DFT results

Calculations on BeAg2GeS4 in I-42m with PET-OMAD-S (machine-learned potential) yield a volume of 19 Å3/atom. Calculations on Cu2MnGeSe4 in I-42m with DFT-LDA yield a total magnetic moment per atom of 0.6 μB/atom. With optPBE-vdW, we obtain for Sr2IrGaN in P4/mmm an average DOS within approximately ±0.2 eV of the Fermi level of 0.595 states/eV per atom. Calculations on In2B3P4As in R3m with PET-MAD-S 1.6 (machine-learned potential) yield a second-order elastic constant C44 of 33.72 GPa, a Poisson's ratio νH in the Hill approximation of 0.287, an empirically estimated Vickers hardness of 7.057 GPa, a longitudinal wave speed cL in a polycrystal of 5.897 km s⁻¹, a transverse sound velocity vt of the polycrystalline aggregate of 3.223 km s⁻¹ and an elastic Debye temperature θD of 416.1 K. Calculations on Na3Ta2NbO9 in Cmmm with SevenNet-l3i5 (machine-learned potential) yield a volume of 13 Å3/atom. With OFR2, we obtain for ordered InP0.25Sb0.75 in R3m (biaxially strained by -3% in the (0001) plane) an average DOS within approximately ±0.2 eV of the Fermi level of 0.041 states/eV per atom. Calculations on Al3P2Sb in I-4m2 (biaxially strained by -1% in the (001) plane) with r2SCAN meta-GGA yield a volume of 23 Å3/atom. With MACE-MPA-0 (machine-learned potential), we obtain for VCu3 in Pm-3m a volume of 13 Å3/atom. With r2SCAN meta-GGA, we obtain for NiPtPd8Bi2 in C2/m (at 1.5 GPa) (remark: without LO-TO splitting) a highest phonon wavenumber at q = 0 (without LO–TO splitting) of 199 1/cm. Calculations on TiPtAg in P4/nmm with DFT (PBEsol) yield a min. optical phonon freq. at Γ (imag. as negative) of 77.61 1/cm. With PET-OMat-S (machine-learned potential), we obtain for rutile hafnium oxide in P42/mnm (biaxially strained by -2% in the (001) plane) a volume of 12 Å3/atom. Measurements on unstrained HfO2 (P21/c) find a volume of 11.53 Å³/atom (diffraction). Calculations on Au4Al3 in I4/mmm with BEEF-vdW yield an enthalpy of formation of -0.3 eV per atom. Calculations on BeMn3Se4 in R3m with r2SCAN+rVV10 (remark: not the ground state) yield a largest local magnetic moment (spin contribution) of 4.515 μ_B. With TM, we obtain for TiSnS2Se2 in Pm (at 2 GPa) an average DOS within approximately ±0.2 eV of the Fermi level of 0.233 states/eV per atom. With r2SCAN+D3(BJ)-ATM, we obtain for ordered Ba0.5Sr0.5MgZn2Ge2 in C2/m (remark: doubtful: it includes the strain energy of another functional's geometry) an enthalpy of formation of -0.4 eV per atom. Calculations on Sc3Ir2Ag in P4/mmm with r2SCAN meta-GGA yield an enthalpy of formation of -0.9 eV per atom. Calculations on As4S3O in P1 (biaxially strained by -1.5% in the (001) plane) with r2SCAN+rVV10 yield a computed minimum vertical band gap of 0.931 eV. With PET-OMat-S (machine-learned potential), we obtain for InAl4P4Sb in R3m a second-order elastic constant C44 of 32.26 GPa, a Poisson's ratio νH in the Hill approximation of 0.275, an empirically estimated Vickers hardness of 5.388 GPa, a longitudinal wave speed cL in a polycrystal of 5.901 km s⁻¹, a transverse sound velocity vt of the polycrystalline aggregate of 3.287 km s⁻¹ and an elastic Debye temperature θD of 380.2 K. With PET-OMat-S (machine-learned potential), we obtain for LaMoGeN in P4/nmm a volume of 18 Å3/atom. Calculations on Ta2Zr3VN6 in P-6m2 with optPBE-vdW yield a volume of 11 Å3/atom. With HLE17, we obtain for NaLi2BN2 in I4/mmm a computed minimum vertical band gap of 3.235 eV. Calculations on MgBeSn2As4 in I-4 with HSE06 hybrid DFT yield an enthalpy of formation of -0.3 eV per atom. Calculations on Au3In in Pm-3m with rev-vdW-DF2 yield a min. optical phonon freq. at Γ (imag. as negative) of 50.19 1/cm. With DFT (PBEsol), we obtain for In3B4P4As3 in R3m a volume of 17 Å3/atom. With r2SCAN+D3(BJ)-ATM, we obtain for SrZnWO5 in C2/c an orientationally averaged effective hole mass (harmonic average) of 1.054 mₑ. With DFT (PBEsol), we obtain for epsilon1-copper germanide (biaxially strained by +0.75% in the (001) plane) a min. optical phonon freq. at Γ (imag. as negative) of 107.0 1/cm. Calculations on Rb2NbSeBr4Cl in I4mm with DFT (PBEsol) yield an enthalpy of formation of -1.4 eV per atom. Calculations on ordered MgS0.5Te0.5 in R3m with PET-OMAD-S (machine-learned potential) yield a volume of 28 Å3/atom. With DFT-LDA, we obtain for Cs2BiF6 in P-3m1 a volume of 18 Å3/atom. With sX-LDA, we obtain for NbZr3 in Pmm2 (same cell size and shape as HfZr3) a computed energy gap of 0.0 eV. With DFT (PBEsol), we obtain for ordered Mg0.25Zn0.75Te0.25Se0.75 in Pm a modulus of rigidity (Hill average) of 22.56 GPa, a Hill Young's modulus EH of 59.59 GPa, a Poisson's ratio νH in the Hill approximation of 0.321, a longitudinal wave speed cL in a polycrystal of 4.170 km s⁻¹ and a transverse sound velocity vt of the polycrystalline aggregate of 2.141 km s⁻¹. Calculations on ordered CsO4I0.5Br0.5 in I-4m2 with HSE06 hybrid DFT yield a computed minimum vertical band gap of 4.640 eV.